DFT results

Crystal, Space group, Case, Method, Remark, Theoretical bandgap [eV], experiment
monoclinic As2Ga6PSb3, No. 6, -, r2SCAN+rVV10, -, 0.37, -
tetragonal CuO, No. 131, -3% biaxial strain in the (001) plane, DFT (PBEsol), -, 0.00, -
rhombohedral ordered Si0.5Ge2.5N4, No. 166, +2.25% shear strain between [11-20] and [1-100], HSE06@PBE, -, 3.23, -
monoclinic GeO8Si2Sn, No. 5, -1% biaxial strain in the (010) plane, PBE0@PBE, -, 6.11, -
rhombohedral ClCsIK, No. 160, -, DFT-LDA, -, 3.70, -
orthorhombic Li2NbO7SrTa, No. 65, -, HSE03, -, 2.99, -
trigonal S, No. 154, -, PBEsol+D3, -, 1.51, "S (orthorhombic, Fddd): band gap = 2.6 eV"
SnSi2C3, I-4m2, -2.4% biaxial strain in the (001) plane, PBE+D3(BJ), -, 0.90, -
orthorhombic AuCsSe, No. 63, +3.6% uniaxial strain along [100], HSE06@PBE, -, 2.59, -
SnPtS4, P2/m, -2% biaxial strain in the (001) plane, HSE06@PBE, -, 1.14, -
orthorhombic O4SiTi, No. 65, -, GW (G0W0 from PBE), -, 2.79, -
tetragonal AgCu2MoTi, No. 107, -, r2SCAN meta-GGA, -, 0.00, -
W3MoRu2, Amm2, -, LDA (VWN), -, 0.00, -
cubic Ag3Ta, No. 221, "+3% uniaxial strain along [111], other dimensions held", DFT-LDA, -, 0.00, -
zinc-blende GaN, F-43m, -, GLLB-SC, -, 2.68, "band gap = 3.3 eV (zincblende, 0 K, direct)"
monoclinic ordered Ba0.25Ca0.75O, No. 12, -, HSE06@PBE, -, 4.73, -
monoclinic ordered RuGe0.5Si0.5, No. 4, -1.5% uniaxial strain along [010], HSE06@PBE, "doubtful: the step to a band edge, which was taken from another method's bands, may not hold here", 0.17, "unstrained RuGe0.5Si0.5 (alloy, P213): band gap = 0.2 eV (electrical transport)"
tetragonal BaO6SnSrTi, No. 82, -, r2SCAN0, -, 5.28, -
Au2BiScO4, P-3m1, +0.75% biaxial strain in the (0001) plane, r2SCAN meta-GGA, -, 1.42, -
MgZnO2, Cm, -, PBEsol+D3(BJ), -, 1.88, "Mg0.5Zn0.5O (alloy): band gap = 4.5 eV (film, metastable solid solution)"
trigonal ordered ZrS1.5Se0.5, No. 156, -, GW (G0W0 from PBE), -, 1.16, -
rhombohedral GaInO3, No. 161, +1.5% biaxial strain in the (0001) plane, HSE06@PBE, -, 2.75, "unstrained GaInO3 (β-Ga2O3 type, C2/m): band gap = 3.3 eV (approximate)"
monoclinic ordered Sc0.5In0.5N, No. 6, "+3% uniaxial strain along [100], other dimensions held", DFT (PBE), -, 1.35, -
wurtzite AlN, -, +3.6% biaxial strain in the (0001) plane, r2SCAN meta-GGA, -, 4.13, "unstrained AlN (wurtzite, P63mc): band gap = 6.2 eV (300 K, direct)"
trigonal AgCu3Zr2, No. 156, -, WC, -, 0.00, -
baddeleyite-type NNbO, No. 14, -, HSE06@PBE, -, 3.05, NNbO (P21/c): band gap = 2.1 eV (film)
rhombohedral AsGaInP, No. 160, +1.5% uniaxial strain along [11-20], DFT (PBE), doubtful: the gap is so narrow that the bands may be crossed or inverted, 0.11, -
tetragonal BrH, No. 107, -, HSE06@PBE, -, 5.41, -
orthorhombic ordered Hf0.75Zr0.25O2, No. 25, "+3% biaxial strain in the (010) plane, other dimensions held", r2SCAN+rVV10, -, 4.90, -
trigonal Ge2Si3Sn, No. 156, +1% biaxial strain in the (0001) plane, GW (G0W0 from PBE), -, 0.49, -
Ge2Si3, C2/m, +2% biaxial strain in the (001) plane, r2SCAN meta-GGA, -, 0.46, -
tetragonal Cl6Cs2PbSn, No. 123, "+2% biaxial strain in the (001) plane, other dimensions held", HSE06 hybrid DFT, -, 1.89, -